First-principles data

Rb₂Nb₂P₂S₁₁ (P2₁/m, #11) by r2SCAN+rVV10 -> energy liberated on incorporation of O₂ 5.85 eV per molecule, O₂ uptake by weight in the first reaction step 4.1 %
Fe₄I₂Cl₁₃ (P1̄, #2) by r2SCAN+rVV10 -> highest magnetic moment on any atom 3.95 μB, volume magnetization μ_0M 0.00 T, spin polarization ratio at the Fermi energy (absolute value) 0.0 %, energy gain of the FM state over the most stable alternative spin configuration -3 meV per magnetic atom
MnFeO₂ (P3̄m1, #164), transition: Néel by r2SCAN linear response -> paramagnetic Curie temperature θ_p from linear-response theory -55 K
thallium indium disulfide-II by r2SCAN+rVV10 -> average volume per atom 23.8 Å³ per atom; vs experiment: volume = 23.39 Å³/atom (diffraction)
SnF₂ (stannous fluoride) (P4₁2₁2, #92) by HSE06 -> calculated smallest direct gap 4.91 eV, mass per unit volume 4.28 g/cm3, decomposition energy (negative if stable) -27 meV/atom; vs experiment: SnF2 (monoclinic, C2/c): density = 4.78 g/cm³ (292 K)
TlLaOSe (P2₁/m, #11) by r2SCAN+rVV10 -> net spin moment 0.00 μB per atom
Ti2CoAu2 (I4/mmm) by r2SCAN -> highest magnetic moment on any atom 1.76 μB, volume magnetization μ_0M 0.00 T, spin polarization ratio at the Fermi energy (absolute value) 0.0 %, energy gain of the FM state over the most stable alternative spin configuration -7 meV per magnetic atom
YScPt2 (P63/mmc) by r2SCAN -> E_f -1.27 eV per atom
K₂TlVS₄ (I4̄2m, #121) by r2SCAN -> E_f -1.15 eV per atom
Lu₂IrAl (Fm3̄m, #225) by PBE -> E_f -0.62 eV per atom
Na₂CoO₃ (Cmcm, #63) by r2SCAN -> highest magnetic moment on any atom 2.76 μB, volume magnetization μ_0M 0.00 T, energy gain of the FM state over the most stable alternative spin configuration -316 meV per magnetic atom
ScHCl₂ (C2/m, #12) by r2SCAN+rVV10 -> mass per unit volume 1.99 g/cm3, decomposition energy (negative if stable) 149 meV/atom, cohesive energy (E_coh) 4.05 eV per atom
CsAuCl₂ (R3̄m, #166), spin polarization neglected by r2SCAN+rVV10 -> average volume per atom 33.1 Å³ per atom
Sc₂(SeO₃)₃ (scandium selenite) (P6₃/m, #176) by HSE06 -> E_f -1.87 eV per atom; vs experiment: Sc2(SeO3)3 (amorphous): formation enthalpy = -660.91 kcal/mol (298 K, solution calorimetry)
NaBe₄As₃ (P4/mmm, #123) by PBE -> net spin moment 0.00 μB per atom
EuIr3Si2 (Imma) by PBE -> bulk modulus 182 GPa
TaN (tantalum nitride) (P6₃/mmc, #194), spin polarization neglected by r2SCAN -> average volume per atom 10.6 Å³ per atom; vs experiment: TaN (P63/mmc): volume = 9.89 Å³/atom (diffraction)
LiTaTeO6 (P-421m) by r2SCAN -> mass per unit volume 6.62 g/cm3, decomposition energy (negative if stable) 79 meV/atom, cohesive energy (E_coh) 5.21 eV per atom
Sc₂Co₃RuSi₄ (P4̄m2, #115) by r2SCAN -> E_f -0.73 eV per atom
NaTaF₄ (P2₁/c, #14) by HSE06 -> calculated bandgap 2.19 eV
La₂NiCu₃ (Pmm2, #25) by r2SCAN -> calculated bandgap 0.00 eV
LiCaAlF₆ (LiCAF) (P312, #149) by r2SCAN -> net spin moment 0.00 μB per atom
Re2TeSe3 (P-1) by HSE06 -> calculated smallest direct gap 1.60 eV
Rb34Sr7S24 (P1) by r2SCAN -> calculated smallest direct gap 2.52 eV